Calculated properties

GGA-PBEsol predicts that CoCu3 [P4/mmm] has a unit-cell edge length a of 2.473 Å, a cell parameter along the c axis of 7.314 Å, a density ρ of 9.262 g/cm^3 and a nearest-neighbor distance averaged over all atoms of 2.473 Å.

GGA-PBEsol gives Y2TaNbO8 [C2] (-1.2% uniaxial strain along [100]) a unit-cell edge length a of 6.876 Å, a b-axis lattice constant of 10.93 Å, a cell parameter along the c axis of 5.032 Å, a density ρ of 6.669 g/cm^3, a nearest-neighbor distance averaged over all atoms of 1.958 Å and a d_min(Nb–first shell) of 1.849 Å.

GGA-PBE predicts that Ta3W2C5 [Immm] (+1% biaxial strain in the (001) plane) has a unit-cell edge length a of 3.158 Å, a b-axis lattice constant of 4.478 Å, a cell parameter along the c axis of 15.63 Å, a density ρ of 14.59 g/cm^3, a nearest-neighbor distance averaged over all atoms of 2.215 Å and a d_min(W–first shell) of 2.206 Å.

GGA-PBEsol predicts that LiMnAs [P4/nmm] (+0.5% biaxial strain in the (001) plane) has a unit-cell edge length a of 4.092 Å, a cell parameter along the c axis of 6.048 Å, a density ρ of 4.486 g/cm^3, a nearest-neighbor distance averaged over all atoms of 2.522 Å, a d_min(Mn–first shell) of 2.475 Å and a distance from manganese to the furthest atom in its first coordination sphere of 2.475 Å. In the lab, unstrained LiMnAs (LiMnP type, P4/nmm) shows a density of 4.02 g/cm³ (measured density). In the lab, unstrained LiMnAs (P4/nmm) shows a = 4.263, c = 6.179 Å (diffraction).

GGA-PBEsol predicts that WTiAl10 [P312] (-1% uniaxial strain along [0001]) has a unit-cell edge length a of 4.914 Å, a cell parameter along the c axis of 8.868 Å, a density ρ of 4.490 g/cm^3, a nearest-neighbor distance averaged over all atoms of 2.743 Å, a d_min(Al–first shell) of 2.730 Å and a distance from aluminum to the furthest atom in its first coordination sphere of 2.871 Å.

r²SCAN predicts that NaCl-type strontia (at 2 GPa) has a unit-cell edge length a of 5.134 Å, a density ρ of 5.085 g/cm^3, a nearest-neighbor distance averaged over all atoms of 2.567 Å, a d_min(O–first shell) of 2.567 Å, a distance from oxygen to the furthest atom in its first coordination sphere of 2.567 Å and a relative volume change of -2.015 %. Measurements on SrO (cubic, Fm-3m) at ambient pressure find a density of 5.1 g/cm³ (298 K). Measurements on SrO (rock salt, Fm-3m) at ambient pressure find a = 5.15 Å.

GGA-PBE predicts that empressite (AgTe) has a unit-cell edge length a of 20.10 Å, a b-axis lattice constant of 8.996 Å, a cell parameter along the c axis of 4.839 Å, a density ρ of 7.149 g/cm^3, a nearest-neighbor distance averaged over all atoms of 2.813 Å and a d_min(Te–first shell) of 2.800 Å. Experimentally, it has a = 20.1, b = 8.882, c = 4.614 Å (diffraction, on the paper's own axes) and a density of 7.51 g/cm³ (empressite, 298 K).

GGA-PBEsol gives SnGe7 [P3m1] a unit-cell edge length a of 4.087 Å, a cell parameter along the c axis of 13.39 Å, a density ρ of 5.375 g/cm^3, a nearest-neighbor distance averaged over all atoms of 2.476 Å, a d_min(Ge–first shell) of 2.440 Å and a distance from germanium to the furthest atom in its first coordination sphere of 2.651 Å.

GGA-PBE gives wurtzite ZnO [P63mc] (+0.75% biaxial strain in the (0001) plane) a unit-cell edge length a of 3.312 Å, a cell parameter along the c axis of 5.268 Å, a density ρ of 5.402 g/cm^3, a nearest-neighbor distance averaged over all atoms of 2.009 Å, a d_min(Zn–first shell) of 2.009 Å and a distance from zinc to the furthest atom in its first coordination sphere of 2.016 Å. As measured, unstrained ZnO (P63mc) has a density of 5.606 g/cm³ (bulk). As measured, unstrained ZnO (wurtzite, P63mc) has a = 3.249, c = 5.207 Å (300 K).

PBE+D3(BJ) predicts that TaWS2Se2 [P3m1] (-3% biaxial strain in the (0001) plane) has a unit-cell edge length a of 3.191 Å, a cell parameter along the c axis of 12.46 Å, a density ρ of 8.868 g/cm^3, a nearest-neighbor distance averaged over all atoms of 2.461 Å, a d_min(S–first shell) of 2.406 Å and a distance from sulfur to the furthest atom in its first coordination sphere of 2.432 Å.

GGA-PBEsol gives PdNiGe2 [P2_1/m] a unit-cell edge length a of 5.560 Å, a b-axis lattice constant of 3.485 Å, a cell parameter along the c axis of 5.990 Å, a density ρ of 8.880 g/cm^3, a nearest-neighbor distance averaged over all atoms of 2.388 Å and a lattice angle β of the conventional cell of 90.32 deg.

GGA-PBEsol predicts that IrCuAl2 [P6_3mc] (-1.2% uniaxial strain along [1-100]) has a unit-cell edge length a of 4.118 Å, a cell parameter along the c axis of 7.766 Å, a density ρ of 8.951 g/cm^3, a nearest-neighbor distance averaged over all atoms of 2.483 Å, a d_min(Cu–first shell) of 2.527 Å and a distance from copper to the furthest atom in its first coordination sphere of 2.743 Å.

GGA-PBE gives RuCu [Pm-3m] (at 12 GPa) a unit-cell edge length a of 2.909 Å, a density ρ of 11.11 g/cm^3, a nearest-neighbor distance averaged over all atoms of 2.519 Å and an average distance from the Ru site to its 8 nearest neighbors of 2.519 Å.

r²SCAN gives Sr4Fe4O11 [Cmmm] (-3% uniaxial strain along [001]) a unit-cell edge length a of 7.736 Å, a b-axis lattice constant of 11.04 Å, a cell parameter along the c axis of 5.303 Å, a density ρ of 5.498 g/cm^3, a nearest-neighbor distance averaged over all atoms of 2.036 Å and a d_min(Sr–first shell) of 2.532 Å. Experimentally, Sr4Fe4O11 (Cmmm) has a = 7.702, b = 10.974, c = 5.473 Å (diffraction, on the paper's own axes).

GGA-PBE predicts that FeNiO2 [P3m1] (-3.6% biaxial strain in the (0001) plane) has a unit-cell edge length a of 2.901 Å, a cell parameter along the c axis of 15.48 Å, a density ρ of 6.469 g/cm^3, a nearest-neighbor distance averaged over all atoms of 2.101 Å, a d_min(Fe–first shell) of 2.097 Å and a distance from iron to the furthest atom in its first coordination sphere of 2.150 Å.

PBE+U predicts that Li2NiV3O8 [P31c] has a unit-cell edge length a of 5.876 Å and a cell parameter along the c axis of 9.712 Å.